## tetragonal CaTiO3 [I4/mcm], -1% uniaxial strain along [110]
PBE results
remark: doubtful
direction-averaged hole mass mh (harmonic mean): 1.973 m_e

## tetrataenite (FeNi)
PBEsol results
magnetic moment per atom: 1.60 Bohr magnetons per atom
expt.: FeNi (alloy, Fm-3m): saturation moment per atom = 1.64 μB (magnetic induction)